Computed values

We ran LDA on MgZnO2 [P3m1] (-1.5% biaxial strain in the (0001) plane) and found that its low-frequency dielectric constant is 7.2. When TiNb7N8 [Pmmm] is calculated with MACE-MPA-0 (machine-learned potential), the ΔHf is -1.04 eV per atom. When GeSi3C3Sn [P3m1] (-1.6% uniaxial strain along [11-20]) is calculated with GFN1-xTB (tight binding), the N(E) within ~0.2 eV of EF is 0.090 states/eV per atom, the E(ε) − E(0) is 2.570 meV atom⁻¹ and the uniaxial normal stress (compression negative) is -3.271 GPa. We ran GFN1-xTB (tight binding) on CuAu-ordered InGaP2 and found that its average volume per atom is 24.1 Å^3/atom. We ran r2SCAN on tetragonal Hf2 O9 Sr3 Ti1 [P4/mmm] and found that its crystal density is 6.775 g/cm3, its ⟨dNN⟩ is 2.163 Å, its lattice parameter along the a axis is 4.056 Å, its cell parameter along the c axis is 12.09 Å and its ⟨d⟩ from the Ti site to its 6 NNs is 1.990 Å. When monoclinic O7 Sc1 Si2 Y1 [C2/c] (C2-ordered, unlike-pair fraction 33%) is calculated with SCAN (remark: doubtful: it includes the strain energy of another functional's geometry), the total energy with respect to the C2 configuration with 100% unlike-atom pairs is 20.37 meV atom⁻¹. We ran PBEsol on tetragonal O2 Zr1 [P4_2/nmc] and found that its average volume per atom is 11.1 Å^3/atom. In experiments on it, the volume is 11.16 Å³/atom (diffraction). When BC8 Ge is calculated with PBEsol, the average volume per atom is 21.0 Å^3/atom. Experimentally, Ge (Fd-3m) has a volume of 22.64 Å³/atom (298 K, diffraction).